| Compound | Symmetry | System | Theory | Calculated Eg^dir [eV] | expt. |
|---|---|---|---|---|---|
| CuPt-ordered Ga₂PAs | - | +2% biaxial strain in the (0001) plane | GW (G₀W₀@PBE) | 1.411 | GaP0.5As0.5 (alloy, F-43m): smallest direct gap 2.04 eV (polycrystal, 1e+17 carriers per cm³, 300 K, electroreflectance) |
| HfSi₅N₈ | Pm, no. 6 | +3.6% biaxial strain in the (001) plane | GFN1-xTB (tight binding) | 1.798 | - |
| AlInS₃ | P6₃/mmc, no. 194 | -0.5% uniaxial strain along [11-20] | HSE06@PBE | 2.223 | - |
| BAlN2 | P-4m2 | - | HSE06@PBE | 4.435 | - |
| ZnSiO₃ | Ibam, no. 72 | - | DFT (LDA) | 3.621 | - |
| AlB₄N₅ | Cm, no. 8 | - | HSE06@PBE | 4.306 | - |
| MgK₂H₄ | I4/mmm, no. 139 | +2.4% biaxial strain in the (001) plane | PBE0@PBE | 5.666 | - |
| Ga₂AlN₃ | Cmc2₁, no. 36 | +3.6% uniaxial strain along [010], other dimensions held | DFT-PBEsol | 2.344 | Ga2AlN3 (alloy, P63mc): band gap 4.09 eV (film, photoluminescence peak) |
| monoclinic NaOH | P2₁/m, no. 11 | - | GW (G₀W₀@PBE) | 5.930 | - |
| Sn₃Si₅ | P4̄3m, no. 215 | - | DFT-r2SCAN | 0.806 | - |
| AlGaInAs₃ | P3m1, no. 156 | - | DFT-HSE06 | 0.523 | - |
| GeTiO₃ | R3̄, no. 148 | - | DFT-HSE06 | 2.513 | - |